Computed values

Calculations on triclinic CdSb6S8I4 in P-1, triclinic with DD-RSH-CAM (remark: doubtful: this method may have relaxed the cell to another structure than the given one) yield a calculated largest energy gap near the Fermi level of 2.021 eV and a calculated highest occupied to lowest unoccupied eigenvalue gap of 2.021 eV.
Calculations on a neutral Hf interstitial (Hf_{i}) in vacancy-ordered double perovskite rubidium hafnium chloride in Fm-3m, cubic (supercell of 36 atoms) with hybrid DFT (HSE06) (remark: doubtful: the moment doesn't fit the electron count, so bands are partly filled on this k-mesh) yield a calculated largest energy gap near the Fermi level of 4.325 eV, a calculated highest occupied to lowest unoccupied eigenvalue gap of 0.000 eV, a total magnetic moment per cell of 2.5 μ_B and a maximum atom-resolved spin moment of 0.994 μ_B.
Calculations on tetragonal AgZn2AlSe4 in I-42m, tetragonal with hybrid DFT (HSE06) yield a calculated largest energy gap near the Fermi level of 2.166 eV and a calculated highest occupied to lowest unoccupied eigenvalue gap of 2.166 eV.
In the lab, undoped AlN (zincblende, F-43m) shows a band gap of 5.4 eV (indirect). Calculations on a Zr-on-Al substitution (Zr_{Al}) in zinc-blende aluminum nitride (1 in every 27 substituted) with CAM-B3LYP yield a calculated largest energy gap near the Fermi level of 6.086 eV and a calculated highest occupied to lowest unoccupied eigenvalue gap of 0.000 eV.
Calculations on an As-on-Sb substitution (As_{Sb}) (site 1 of 3) in monoclinic BiSb3S6 in P21/m, monoclinic (with 8.33% arsenic) with hybrid DFT (HSE06) yield a calculated largest energy gap near the Fermi level of 1.539 eV and a calculated highest occupied to lowest unoccupied eigenvalue gap of 1.539 eV.
With B3LYP, we obtain for triclinic Pb7S2Se3Te2 in P-1, triclinic a calculated largest energy gap near the Fermi level of 1.398 eV and a calculated highest occupied to lowest unoccupied eigenvalue gap of 1.398 eV.
Calculations on Ca6S5 in C2/m with hybrid DFT (HSE06) yield a calculated largest energy gap near the Fermi level of 2.284 eV and a calculated highest occupied to lowest unoccupied eigenvalue gap of 0.938 eV.
With DD-r²SCANH, we obtain for an In-on-Ga substitution (In_{Ga}) (next to 2 N) in orthorhombic Ga3NAs2 in C2221, orthorhombic (1 in every 12 substituted) a calculated largest energy gap near the Fermi level of 0.941 eV and a calculated highest occupied to lowest unoccupied eigenvalue gap of 0.941 eV.
In experiments on undoped Sr2Sb2O7 (orthorhombic, Imma), the band gap is 4.3 eV (powder, UV-vis diffuse reflectance). With HISS, we obtain for a neutral O vacancy (V_{O}) (site 1 of 3) in orthorhombic strontium pyroantimonate in Imma, orthorhombic (supercell of 44 atoms) a calculated largest energy gap near the Fermi level of 2.028 eV and a calculated highest occupied to lowest unoccupied eigenvalue gap of 2.028 eV.
With DFT (PBEsol), we obtain for an Al-on-Pt substitution (Al_{Pt}) in monoclinic SnPtS3Se in C2/m, monoclinic (1 in every 8 substituted) a calculated largest energy gap near the Fermi level of 0.662 eV and a calculated highest occupied to lowest unoccupied eigenvalue gap of 0.000 eV.
Calculations on a Zn-on-Co substitution (Zn_{Co}) in a sheet of CoAlCl6 (1 in every 4 substituted) with r²SCAN+rVV10 (remark: doubtful: the cells may be in different spin or electronic states, so their differences needn't come from the stated change) yield a calculated largest energy gap near the Fermi level of 1.114 eV and a calculated highest occupied to lowest unoccupied eigenvalue gap of 0.000 eV.
With HSE06+D3(BJ), we obtain for ZrSnS2Se2 in P-1 a calculated largest energy gap near the Fermi level of 0.401 eV and a calculated highest occupied to lowest unoccupied eigenvalue gap of 0.401 eV.